DFT results

| compound | space group | case | experiment | theory | V/N [Å3/atom] |
|---|---|---|---|---|---|
| AgTlGeF6 | P312 | -3% biaxial strain in the (0001) plane | - | SevenNet-0 (machine-learned potential) | 18.7 |
| Ruddlesden-Popper Sr2TiO4 | I4/mmm | +1.5% biaxial strain in the (110) plane | unstrained Sr2TiO4 (I4/mmm): volume 13.58 Å³/atom (diffraction) | HSE06 | 13.8 |